Task: estimate the MACE-MPA-0 (machine-learned potential) result for tetragonal NbMoO5 in I4mm.
Answer: volume per atom 18.9 Å³/atom

Q: What does PBE+D3(BJ) give for trigonal ordered MoS1.5Se0.5 in P3m1?
A: The volume per atom is 17.9 Å³/atom.

Task: estimate the PBEsol result for orthorhombic BeCd2ZnSe4 in Pmm2.
Answer: volume per atom 23.6 Å³/atom

Q: What does MACE-MPA-0+D3(BJ) (machine-learned potential) give for rock-salt ScN in Fm-3m (+1% uniaxial strain along [001])?
A: The volume per atom is 11.3 Å³/atom.
As measured, unstrained ScN (Fm-3m) has a volume of 11.46 Å³/atom (diffraction).

Task: estimate the MACE-MPA-0 (machine-learned potential) result for monoclinic Hf2VN3 in P2/m.
Answer: volume per atom 10.9 Å³/atom

Q: What does r2SCAN give for cubic SrCaTi2O6 in Fm-3m?
A: The volume per atom is 11.7 Å³/atom.

Q: What does r2SCAN give for rhombohedral ScYN2 in R-3m?
A: The volume per atom is 13.1 Å³/atom.

Q: What does PBEsol give for ZrGe2WO8 in Cmm2?
A: The volume per atom is 10.8 Å³/atom.

Task: estimate the LDA result for tetragonal MgSn3O4 in P4mm.
Answer: volume per atom 16.8 Å³/atom

Q: What does PET-OMat-S (machine-learned potential) give for MgGeP2 in I-42d?
A: The volume per atom is 22.6 Å³/atom.

Q: What does MEAM (force field) give for trigonal MnFe5 in P-3m1 (-1.5% (0001) biaxial strain)?
A: The volume per atom is 11.6 Å³/atom.

Task: estimate the PET-MAD-S 1.6 (machine-learned potential) result for trigonal ordered Mg0.25Zn0.75S in P3m1 (under uniaxial strain of -1.2% in the [0001] direction).
Answer: volume per atom 20.3 Å³/atom

Q: What does GFN1-xTB (tight binding) give for Cu in Fm-3m (+0.8% uniaxial strain along [111])?
A: The volume per atom is 14.0 Å³/atom.
Measurements on unstrained Cu (Fm-3m) find a volume of 11.50 Å³/atom (diffraction).

Task: estimate the LDA result for trigonal AuGaSeTe in P-3m1.
Answer: volume per atom 24.1 Å³/atom

Q: What does SevenNet-l3i5 (machine-learned potential) give for monoclinic RuNi3GeSi3 in Pm?
A: The volume per atom is 13.0 Å³/atom.

Q: What does PBEsol give for monoclinic Si2CGe in Cm (-1.2% (010) biaxial strain)?
A: The volume per atom is 14.7 Å³/atom.

Q: What does PBE give for ZrAs2 in Pnma (+1.5% biaxial strain in the (100) plane)?
A: The volume per atom is 19.8 Å³/atom.
When unstrained ZrAs2 (Pnma) is measured, the volume is 18.87 Å³/atom (diffraction).

Task: estimate the r2SCAN result for monoclinic ordered Sn0.625Ge0.375 in Cm (under uniaxial strain of +3% in the [010] direction).
Answer: volume per atom 30.9 Å³/atom

Q: What does r2SCAN give for tetragonal CaGa2Se4 in I-4?
A: The volume per atom is 26.7 Å³/atom.
In experiments on CaGa2Se4 (Fddd), the volume is 25.00 Å³/atom (diffraction).

Task: estimate the r2SCAN result for Pb2ScTaO6 in P4/mmm (at 2 GPa).
Answer: volume per atom 13.3 Å³/atom

Task: estimate the PBEsol result for monoclinic NaVS2 in C2/m (+1.5% (001) biaxial strain).
Answer: volume per atom 17.3 Å³/atom
In experiments on unstrained NaVS2 (R3m), the volume is 16.98 Å³/atom (diffraction).

Task: estimate the PET-OMat-S (machine-learned potential) result for layered LiCoO2 in R-3m.
Answer: volume per atom 8.1 Å³/atom
Experimentally, LiCoO2 (R-3m) has a volume of 8.06 Å³/atom (diffraction).

Q: What does WC give for rhombohedral CdCuO2 in R3m (under uniaxial strain of +1% in the [0001] direction)?
A: The volume per atom is 13.5 Å³/atom.

Q: What does PET-OMAD-S+D3(BJ) (machine-learned potential) give for monoclinic ZrSi5N8 in Pm?
A: The volume per atom is 11.3 Å³/atom.

Task: estimate the PET-OMat-S (machine-learned potential) result for hexagonal W3Mn3Pt2 in P-6m2.
Answer: volume per atom 14.0 Å³/atom

Q: What does PBE+U give for monoclinic CaVPbO5 in C2/m?
A: The volume per atom is 14.3 Å³/atom.

Q: What does GFN1-xTB (tight binding) give for rhombohedral ordered InP0.75As0.25 in R3m (+2% (0001) biaxial strain)?
A: The volume per atom is 27.6 Å³/atom.

Q: What does MACE-MPA-0 (machine-learned potential) give for spinel ZnIn2O4 (-0.5% (001) biaxial strain)?
A: The volume per atom is 13.2 Å³/atom.

Task: estimate the PBE+U result for Mn4SnSiO8 in I-4m2.
Answer: volume per atom 11.9 Å³/atom

Q: What does MACE-MPA-0 (machine-learned potential) give for triclinic Y4MnCuTi2O12 in P-1 (-3% (001) biaxial strain)?
A: The volume per atom is 11.6 Å³/atom.

Q: What does PBE give for Au2In5 in I4/mmm (at 8 GPa)?
A: The volume per atom is 21.2 Å³/atom.

Q: What does PBEsol give for cubic Ni2AgSn in Fm-3m?
A: The volume per atom is 14.1 Å³/atom.